With DFT-HSE06, we obtain for CsNbN2 (Fd-3m) a theoretical energy gap of 2.56 eV. Calculations on Mo2Co (I4/mcm) with DFT-r2SCAN yield a theoretical energy gap of 0.00 eV. With DFT-HSE06, we obtain for Bi4SiTe7 (P-3m1) a theoretical energy gap of 0.97 eV. With r²SCAN+rVV10, we obtain for Cs4VCl6 (R-3c) a theoretical energy gap of 2.53 eV. With DFT-HSE06, we obtain for BaCaHgTe3 (Cmcm, no. 63) a theoretical energy gap of 1.62 eV. With DFT-r2SCAN, we obtain for Hf3B3C (Cmcm, no. 63) a theoretical energy gap of 0.00 eV. Calculations on HfZr2C3 (P-3m1, no. 164) with r²SCAN+rVV10 yield a theoretical energy gap of 0.00 eV. With TASK, we obtain for TaReO6 (P2_1/m, no. 11) a theoretical energy gap of 1.59 eV. With DFT-HSE06, we obtain for Ag3AsSe3 (R3c) a theoretical energy gap of 1.33 eV. With DFT-HSE06, we obtain for Ge2Te3 (C2/c, no. 15) a theoretical energy gap of 1.17 eV. Calculations on LaGaOS2 (Pbcm, no. 57) with DFT-HSE06 yield a theoretical energy gap of 3.02 eV. Measurements on it find a band gap of 3.0 eV (diffuse reflectance). With B3LYP, we obtain for La7Ag8GaO16 (Cm, no. 8) a theoretical energy gap of 3.72 eV. Calculations on Bi16Zr7SiO40 (Cm, no. 8) with r²SCANh yield a theoretical energy gap of 2.64 eV. With r²SCAN0, we obtain for BaMg2(PO4)2 (P2_1/c, no. 14) (NSP calculation) a theoretical energy gap of 7.83 eV. With GW (G0W0 from r²SCAN), we obtain for SnO (Pmn2_1, no. 31) (start: r²SCAN) a theoretical energy gap of 2.47 eV. In the lab, SnO (P4/nmm) shows a band gap of 0.7 eV. Calculations on Ba16Hf7MoO32 (P4/mmm, no. 123) with PBE0 yield a theoretical energy gap of 2.62 eV. With DFT-HSE06, we obtain for aluminate sodalite Cd4Al6O12Te a theoretical energy gap of 3.87 eV. With DFT-HSE06, we obtain for Ge7MoTe16 (I-4) a theoretical energy gap of 0.54 eV. With DFT-HSE06, we obtain for Ag2HgSnSe3S (P1) a theoretical energy gap of 0.96 eV. Calculations on BiInO4 (P2/c, no. 13) with DFT-HSE06 yield a theoretical energy gap of 1.27 eV. Calculations on RbBa2Ta3O10 (P4/mmm, no. 123) with DFT-HSE06 yield a theoretical energy gap of 3.39 eV. With GW (G0W0 from r²SCAN), we obtain for chalcopyrite CdGeP2 (I-42d) (start: r²SCAN) a theoretical energy gap of 1.65 eV. In the lab, it shows a band gap of 1.72 eV. With optB88-vdW, we obtain for 2H-WSe2 a theoretical energy gap of 0.99 eV. In experiments on it, the band gap is 1.2 eV (2H, bulk, indirect). With r²SCANh, we obtain for Ag8Al7RhO16 (P-3m1, no. 164) a theoretical energy gap of 2.23 eV.